First-principles data

| crystal | space group | case | lab value | functional | remark | result |
|---|---|---|---|---|---|---|
| Hf$_8$Ta | I4/mmm, No. 139 | - | - | MACE-MPA-0 (machine-learned potential) | - | c$_{44}$ 44.53 GPa; VRH Poisson's ratio 0.412; longitudinal acoustic velocity (polycrystalline average) 3.321 km s⁻¹; polycrystalline transverse sound velocity 1.287 km s⁻¹; Debye temperature from elastic wave velocities 155.6 K |
| C$_4$H$_{14}$I$_2$CoN$_2$O$_6$ | P2$_1$/c, No. 14 | - | - | HSE06 | - | total magnetic moment per atom 0.10 μB per atom |
| 2H-WSe2 | P63/mmc | - | volume = 20.15 Å³/atom (diffraction) | rev-vdW-DF2 | - | cell volume per atom 20.6 A^3/atom |
| WTaMoNi$_5$ | Cm, No. 8 | - | - | PET-OMat-S (machine-learned potential) | - | cell volume per atom 12.9 A^3/atom |
| α2-Ti$_3$Al | - | +2.4% biaxial strain in the (10-10) plane | unstrained Ti3Al (P63/mmc): volume = 16.72 Å³/atom (300 K, diffraction) | HSE06 | - | cell volume per atom 16.9 A^3/atom |
| Sr$_2$Pt$_3$CuSn$_4$ | P-4m2, No. 115 | - | - | r2SCAN | - | calculated bandgap 0.00 eV |
| Hf2TiTe6 | C2/m | +1% biaxial strain in the (100) plane | - | r2SCAN+D3(BJ) | - | near-Fermi-level density of states (DOS, window half-width ≈ 0.2 eV) 0.260 states/eV per atom; E$_{strain}$ 0.786 meV per atom; average of the two in-plane principal stresses (tension taken as positive) 0.444 GPa |
| Fe5InAl4 | P4/mmm | - | - | PBEsol | - | total magnetic moment per atom 0.57 μB per atom |
| ordered Sr$_{0.2}$Ba$_{0.8}$O | C2/m, No. 12 | - | - | PBEsol | - | calculated lowest direct bandgap 2.062 eV |
| HfW$_2$ | P6$_3$/mmc, No. 194 | - | HfW2 (Fd-3m): volume = 18.28 Å³/atom (diffraction) | r2SCAN+SOC | - | cell volume per atom 18.2 A^3/atom |
| CaCr$_2$O$_5$ | P2$_1$/m, No. 11 | on the lattice of SrCr2O5 | - | PBEsol | - | average nearest-neighbor distance ⟨d$_{NN}$⟩ 1.838 Å; ⟨d⟩ from the Ca site to its 8 NNs 2.544 Å |
| Pb3SnO | Pm-3m | - | - | MACE-MPA-0 (machine-learned potential) | without LO-TO splitting | highest-frequency Γ mode without LO–TO splitting 85 cm⁻¹ |
| TaNiPt | C2/m, No. 12 | at 4.5 GPa | - | PBEsol | - | near-Fermi-level density of states (DOS, window half-width ≈ 0.4 eV) 0.513 states/eV per atom |
| La$_2$CoAlO$_6$ | R-3, No. 148 | - | - | MACE-MPA-0 (machine-learned potential) | - | cell volume per atom 11.6 A^3/atom |
| HfAu$_5$Zn$_4$ | P4/mmm, No. 123 | - | - | MACE-MPA-0 (machine-learned potential) | - | c$_{44}$ 47.63 GPa; VRH Poisson's ratio 0.398 |
| C$_{20}$Cl$_{14}$N$_4$ | P-1, No. 2 | at 3 GPa | - | rVV10 | - | hole effective mass (harmonic mean over directions) 3.431 m₀ |